DFT results

Task: estimate the HSEsol result for Y2Zn2Pb (#127).
Answer: volume 22.7 Å³ per atom

Task: estimate the optPBE-vdW result for ScAu4As2 (#136).
Answer: volume 20.0 Å³ per atom

Q: What does r²SCAN give for Pb4Sn3Se2Te5 (#160) (-1.5% biaxial strain in the (0001) plane)?
A: The volume is 31.9 Å³ per atom.

Task: estimate the r²SCAN result for Ge6Si5C5 (#8) (at 6 GPa).
Answer: volume 14.0 Å³ per atom

Task: estimate the PET-OMAD-S (machine-learned potential) result for Cu2ZnHfS4 (P-42m).
Answer: volume 19.2 Å³ per atom

Task: estimate the r²SCAN result for A15 Nb3Si (#223) (-2.4% biaxial strain in the (111) plane).
Answer: volume 16.1 Å³ per atom
Measurements on unstrained Nb3Si (Pm-3m) find a volume of 18.79 Å³/atom (diffraction).

Task: estimate the PET-OMat-S (machine-learned potential) result for FeIrPdMn (I-4m2).
Answer: volume 13.7 Å³ per atom

Task: estimate the PBEsol result for Cu2In2Te3S (#5).
Answer: volume 27.1 Å³ per atom

Q: What does PET-OMAD-S (machine-learned potential) give for Sn3SSeTe (#12) (C2 order with 57% unlike pairs)?
A: The volume is 27.0 Å³ per atom.

Task: estimate the LDA result for BaInSiF (#129).
Answer: volume 22.4 Å³ per atom

Q: What does PET-OMAD-S (machine-learned potential) give for Zr4Pd4In2BiSb (#82) (+1.5% biaxial strain in the (001) plane)?
A: The volume is 21.5 Å³ per atom.

Task: estimate the r²SCAN result for calcium orthostannate (#55).
Answer: volume 13.1 Å³ per atom
In the lab, it shows a volume of 13.02 Å³/atom (diffraction).